Benchmark for CsSn (I41/acd)

Volume. Experiment gives 45.51 Å³/atom (295 K, diffraction). Calculations give 47.09 Å³/atom with DFT-r2SCAN.